Calculated properties

## Al2 P2 Sr1 (P63/mmc)
LAK results
onset energy of strong light absorption (abs. coeff. 10/μm): 2.322 eV
R(589 nm): 31.43 %
real part of the complex refractive index at 589 nm: 3.534
imaginary refractive index (589 nm): 0.239
real part of the complex refractive index at 193 nm: 1.505
imaginary refractive index (193 nm): 2.548

## Ba1 Cu1 Lu1 Te3 (Cmcm)
r2SCAN results
onset energy of strong light absorption (abs. coeff. 10/μm): 2.610 eV
R(589 nm): 29.23 %
real part of the complex refractive index at 589 nm: 3.347
imaginary refractive index (589 nm): 0.148
real part of the complex refractive index at 193 nm: 1.754
imaginary refractive index (193 nm): 2.077

## YScO3 (Pnma), +1.5% uniaxial strain along [100], other dimensions held
PBEsol results
onset energy of strong light absorption (abs. coeff. 10/μm): 4.788 eV
R(589 nm): 15.20 %
real part of the complex refractive index at 589 nm: 2.278
imaginary refractive index (589 nm): 0.000
real part of the complex refractive index at 193 nm: 2.558
imaginary refractive index (193 nm): 1.194

## tetragonal bismuth titanate, at p = 7.5 GPa
LAK results
onset energy of strong light absorption (abs. coeff. 10/μm): 3.859 eV
R(589 nm): 20.82 %
real part of the complex refractive index at 589 nm: 2.678
imaginary refractive index (589 nm): 0.000
real part of the complex refractive index at 193 nm: 2.575
imaginary refractive index (193 nm): 1.849
lab value: Bi4Ti3O12 (phase not stated) at ambient pressure: refractive index 2.6725 (at 589 nm)

## Hg5 Mg2 S5 Se2 (Cm)
PBEsol results
onset energy of strong light absorption (abs. coeff. 10/μm): 1.675 eV
R(589 nm): 27.36 %
real part of the complex refractive index at 589 nm: 3.008
imaginary refractive index (589 nm): 0.708
real part of the complex refractive index at 193 nm: 2.274
imaginary refractive index (193 nm): 1.591

## PbTiO3 (lead titanate) (R3m), in the PbHfO3 lattice
TASK results
onset energy of strong light absorption (abs. coeff. 10/μm): 4.000 eV
R(589 nm): 16.68 %
real part of the complex refractive index at 589 nm: 2.381
imaginary refractive index (589 nm): 0.000
real part of the complex refractive index at 193 nm: 2.409
imaginary refractive index (193 nm): 0.969
lab value: unstrained PbTiO3 (tetragonal, P4mm): refractive index 2.75 (at 589 nm)

## ordered Sr0.25Ca0.75Po (Pm-3m), (110) plane strained biaxially by +1.5%, remaining dimensions unchanged
PBEsol results
onset energy of strong light absorption (abs. coeff. 10/μm): 2.318 eV
R(589 nm): 32.04 %
real part of the complex refractive index at 589 nm: 3.585
imaginary refractive index (589 nm): 0.279
real part of the complex refractive index at 193 nm: 1.021
imaginary refractive index (193 nm): 2.071

## perovskite magnesium metagermanate (Pnma)
r2SCAN results
onset energy of strong light absorption (abs. coeff. 10/μm): 4.804 eV
R(589 nm): 10.06 %
real part of the complex refractive index at 589 nm: 1.929
imaginary refractive index (589 nm): 0.000
real part of the complex refractive index at 193 nm: 2.192
imaginary refractive index (193 nm): 0.386
lab value: MgGeO3 (phase not stated): refractive index 1.741 (at 589 nm, least principal value)

## Ba1 Ni1 O8 Te2 (R-3)
r2SCAN results
onset energy of strong light absorption (abs. coeff. 10/μm): 2.722 eV
R(589 nm): 15.21 %
real part of the complex refractive index at 589 nm: 2.277
imaginary refractive index (589 nm): 0.054
real part of the complex refractive index at 193 nm: 1.887
imaginary refractive index (193 nm): 0.586

## tetragonal bismuth oxybromide, (001) plane strained biaxially by -4.5%, remaining dimensions unchanged
LDA results
onset energy of strong light absorption (abs. coeff. 10/μm): 3.567 eV
R(589 nm): 24.01 %
real part of the complex refractive index at 589 nm: 2.922
imaginary refractive index (589 nm): 0.000
real part of the complex refractive index at 193 nm: 1.822
imaginary refractive index (193 nm): 2.369
lab value: BiOBr (layered BiOBr, P4/nmm): refractive index 2.2 (nanostructure, at 1550 nm, in the basal plane, spectral ellipsometry)

## ordered Ge1.5Si1.5C (Pmm2), uniaxial strain ε = -1.2% along [001]
r2SCAN results
onset energy of strong light absorption (abs. coeff. 10/μm): 2.347 eV
R(589 nm): 34.34 %
real part of the complex refractive index at 589 nm: 3.796
imaginary refractive index (589 nm): 0.352
real part of the complex refractive index at 193 nm: 1.536
imaginary refractive index (193 nm): 3.023

## Ca2OsBiO6 (R-3), -1% biaxial strain in the (0001) plane
r2SCAN results
onset energy of strong light absorption (abs. coeff. 10/μm): 1.873 eV
R(589 nm): 23.26 %
real part of the complex refractive index at 589 nm: 2.693
imaginary refractive index (589 nm): 0.630
real part of the complex refractive index at 193 nm: 1.883
imaginary refractive index (193 nm): 1.170